First-principles data

Zr2PdAl in P4/mmm, tetragonal; LDA (remark: doubtful: it includes the strain energy of another functional's geometry); E_form -0.56 eV atom⁻¹
Ag2GaBO4 in I-4, tetragonal; r2SCAN; modulus of rigidity (Hill average) 33.11 GPa; polycrystalline Young's modulus (Hill) 92.67 GPa; single-crystal elastic constant C11 218.2 GPa; single-crystal elastic constant C12 127.1 GPa; single-crystal elastic constant C13 136.3 GPa; single-crystal elastic constant C33 164.7 GPa
SrRuSn3 (100) in I4mm, tetragonal, 7.2 Å thick film; r2SCAN; theoretical electronic band gap 0.00 eV
Ca5As4P4 in C2/m, monoclinic, neutral vacant As site, 26-atom supercell; r2SCAN; theoretical widest gap in the density of states around E_F 0.933 eV; theoretical energy gap between occupied and unoccupied states 0.000 eV
Y3Sc2 in R-3m, (11-20) surface, 3.4 Å film; LDA; density of states N(E) averaged over approximately E_F ± 0.2 eV 2.872 states/eV per atom
Zr4GeC2As (11-20) in P-6m2, hexagonal, 8.4 Å thick film; HSE03; density of states N(E) averaged over approximately E_F ± 0.2 eV 0.315 states/eV per atom
Al2CS in P-4m2, tetragonal, Hg substituting for Al, 1 of 16 replaced; r2SCAN; energy of substitution 3.91 eV
SnFBr in P21/m, sheet, 1 layer; rVV10 (remark: doubtful: the cells may differ in a second way, such as a distortion that only some of them made, so their differences needn't come from the stated change); ionization potential 5.73 eV
Ba2Se3 in P-1, triclinic; PBEsol; volume per atom 33.0 Å^3/atom
Cu3Pt2Ag4 in Fmm2, orthorhombic; EAM (force field); modulus of rigidity (Hill average) 44.55 GPa; polycrystalline Young's modulus (Hill) 120.2 GPa; maximum phonon frequency at Γ (simulation cell) 192.8 cm⁻¹; Pt5Ag4–Cu5Ag4 mixing energy (I4/mmm endmembers as reference) -11.45 meV per atom; ν_H 0.349; polycrystalline longitudinal sound velocity 3.892 km/s
CaW2B6 in Immm, orthorhombic, neutral interstitial N atom, 27-atom supercell; r2SCAN; greatest distance moved by any host atom 0.255 Å
SrMgGe3 in Cmcm, (001) surface, 4.0 Å film; TASK; work function Φ 3.48 eV
La2PdIn2 in C2/m, monoclinic; r2SCAN; shortest interatomic distance 2.731 Å
ZrPd5As in P4/mmm, tetragonal, neutral vacant Zr site, 28-atom cell, chemical potentials of the pure elements; r2SCAN; E_f 3.29 eV
RbO8 (100) in C2/m, monoclinic, 14.0 Å thick film; HSE06; work function Φ 5.09 eV
D022 NbAl3 in I4/mmm, neutral Nb-on-Al antisite (site 2 of 2), 36-atom cell; PBEsol; density of states N(E) averaged over approximately E_F ± 0.4 eV 0.300 states/eV per atom
FrTlCl3 (110) in Fm-3m, cubic, 11.7 Å thick film; PET-MAD-S 1.6+D3(BJ) (machine-learned potential); surface energy 0.23 J/m2
Y3AgIn5 in P31m, neutral In interstitial, 27-atom cell; r2SCAN; density of states N(E) averaged over approximately E_F ± 0.4 eV 0.456 states/eV per atom
Mg2YAg in Cmcm, orthorhombic; LDA; density of states N(E) averaged over approximately E_F ± 0.4 eV 0.627 states/eV per atom
Ni5Ge (100) in C2/m, monoclinic, 7.4 Å thick film; HISS (remark: doubtful: the run may have ended in a false, metastable or unconverged electronic or spin state); work function Φ 3.95 eV
ceria (cerium dioxide), (111)-oriented surface, 12.5 Å thick film; r2SCAN+SOC; ionization potential 6.55 eV [measured: CeO2 (Fm-3m): ionisation energy = 7.55 eV (film, (111) face, photoelectron spectroscopy)]
TiSnS3Se (110) in Imm2, orthorhombic, 10.1 Å thick film; r2SCAN; ionization potential 5.94 eV
V5W2Cr (100) in I4/mmm, tetragonal, 10.6 Å thick film; r2SCAN; density of states N(E) averaged over approximately E_F ± 0.2 eV 1.082 states/eV per atom
MgZn2Se2S in Cm, monoclinic; PBE0; absorption edge at α = 10 μm⁻¹ 4.799 eV; optical reflectance for 589 nm light 15.00 %; n(589 nm) 2.264; extinction coefficient k at 589 nm 0.000; n(193 nm) 3.026; extinction coefficient k at 193 nm 0.976
Nb2VS6 in Cm, monoclinic; LDA (remark: doubtful: it includes the strain energy of another functional's geometry); E_form -1.15 eV atom⁻¹
MgFe6Ge4 (10-11) in R-3m, rhombohedral, 12.6 Å thick film; r2SCAN (remark: doubtful); work function Φ 3.89 eV
wurtzite ZnTe in P63mc, Pd substituting for Zn, 1 in 18; HSE06; theoretical widest gap in the density of states around E_F 1.602 eV; theoretical energy gap between occupied and unoccupied states 0.000 eV [measured: ZnTe (P63mc): band gap = 2.3 eV (nanostructure, micro-photoluminescence of single nanowires at room temperature)]
Rh3Al4 in R-3m, rhombohedral; MACE-MPA-0 (machine-learned potential); bulk modulus 159 GPa
La3GeN, (100) surface slab, approximately 10 Å thick, indexed in the unit cell of the ordered structure; PBEsol+SOC; theoretical electronic band gap 0.00 eV
Ta3W, (110) film, about 9 Å thick, with Re for the outermost W; HSE06; theoretical electronic band gap 0.00 eV
Ti2TaSi4Ge2 in C2, monoclinic; r2SCAN; E_form -0.44 eV atom⁻¹
Ba2ZnBi2 in Cmc21, orthorhombic, Se substituting for Bi (8-fold site), 1 of 12 replaced; HSE06; theoretical widest gap in the density of states around E_F 0.312 eV; theoretical energy gap between occupied and unoccupied states 0.000 eV